Simulation summary

## ordered Cd$_{0.25}$Hg$_{0.75}$Te (space group P$\bar{4}$m2, no. 115), Al-on-Hg substitution (Al$_{Hg}$) (site 2 of 2), on 1 of 12 sublattice sites
HSE06 results
computed max. energy gap near E$_{F}$: 0.339 eV
computed gap between the highest occupied and lowest unoccupied levels: 0.000 eV

## NbAlSr$_{2}$O$_{6}$ (space group Fm$\bar{3}$m, no. 225)
r²SCANh results
computed max. energy gap near E$_{F}$: 4.374 eV
computed gap between the highest occupied and lowest unoccupied levels: 4.374 eV

## SrP (space group P$\bar{6}$2m, no. 189), Te-on-P substitution (Te$_{P}$) (site 1 of 2), on 1 of 18 sublattice sites
r2SCAN results
remark: doubtful: a missing or small moment may come from starting with too little spin, or none
computed max. energy gap near E$_{F}$: 0.420 eV
computed gap between the highest occupied and lowest unoccupied levels: 0.000 eV

## ordered CdSe$_{0.75}$Te$_{0.25}$ (space group P3m1, no. 156), Bi-on-Se substitution (Bi$_{Se}$) (site 1 of 6), on 1 of 18 sublattice sites
r2SCAN results
remark: doubtful: the moment doesn't fit the electron count, so bands are partly filled on this k-mesh
computed max. energy gap near E$_{F}$: 0.287 eV
computed gap between the highest occupied and lowest unoccupied levels: 0.000 eV

## KLi2AcBi2 (space group P-3m1), Cd substituting for Li, 1 in 8
HSE06 results
computed max. energy gap near E$_{F}$: 0.516 eV
computed gap between the highest occupied and lowest unoccupied levels: 0.000 eV

## PbCuF$_{6}$ (space group P$\bar{1}$, no. 2), neutral Pb on the Cu site (Pb$_{Cu}$), periodic cell with 32 atoms
HSE06 results
remark: doubtful
computed max. energy gap near E$_{F}$: 2.305 eV

## Cd$_{2}$OS (space group Pnma, no. 62)
HSE06 results
computed max. energy gap near E$_{F}$: 1.151 eV
computed gap between the highest occupied and lowest unoccupied levels: 1.151 eV

## ordered GaP$_{0.25}$As$_{0.75}$ (space group Pm, no. 6), neutral As on the P site (As$_{P}$) (site 2 of 2), periodic cell with 32 atoms
PBEsol results
computed max. energy gap near E$_{F}$: 0.694 eV
computed gap between the highest occupied and lowest unoccupied levels: 0.694 eV
measured: GaP0.25As0.75 (alloy, F-43m): band gap 1.72 eV (film, photoluminescence)